| Compound | Symmetry | Functional | Bulk modulus B [GPa] | experiment |
|---|---|---|---|---|
| beta1-NiZn | P4/mmm | r2SCAN meta-GGA | 171 | - |
| Rb2LiUH6 | Fm-3m | r2SCAN meta-GGA | 18 | - |
| B6 Eu1 Re2 | Cmmm | GGA-PBE | 229 | - |
| NdSmMg2Ag4 | P4/mmm | GGA-PBE | 61 | - |
| B2 Pt3 | Pbcn | r2SCAN meta-GGA | 242 | - |
| LiLa2FeO6 | R-3 | r2SCAN meta-GGA | 131 | - |
| CsAgO | I4/mmm | r²SCAN+rVV10 | 26 | - |
| Cl6 Ni1 Zr1 | Pnn2 | r²SCAN+U | 29 | - |
| V2C | Pbcn | GGA-PBE | 244 | - |
| Mg1 O3 Pb1 | R3c | r2SCAN meta-GGA | 135 | - |
| CuAu-ordered CuAlSe2 | P-4m2 | r2SCAN meta-GGA | 73 | CuAlSe2 (chalcopyrite, I-42d): bulk modulus = 84 GPa |
| Al3 Co1 Pd2 Sc3 | P-62m | r2SCAN meta-GGA | 116 | - |
| rock salt ThAs | - | r2SCAN meta-GGA | 106 | bulk modulus = 118 GPa (high-pressure X-ray diffraction) |
| diamond (C) | - | r2SCAN meta-GGA | 451 | bulk modulus = 442 GPa (diamond) |
| La3 Mg1 | Pm-3m | GGA-PBE | 31 | - |
| Mo4NiB3 | I4/mcm | r2SCAN meta-GGA | 310 | - |
| Li2 O4 Te1 | Cmmm | r²SCAN+rVV10 | 66 | - |
| Eu1 Nb2 O6 Rb1 | Fm-3m | r2SCAN meta-GGA | 195 | - |
| orthorhombic LaScO3 | - | r2SCAN meta-GGA | 167 | - |
| Sc3 Ta5 V16 | P-43m | r2SCAN meta-GGA | 147 | - |
| Pr2Fe3Co6Si9 | Cmmm | r2SCAN meta-GGA | 169 | - |
| Ag1 Cu2 Na1 O4 | C2/m | r²SCAN+rVV10 | 75 | - |
| Ba1 Ce1 O3 | Imma | r2SCAN meta-GGA | 119 | - |
| Al2 Cr1 Zn1 | I4/mmm | r2SCAN meta-GGA | 93 | - |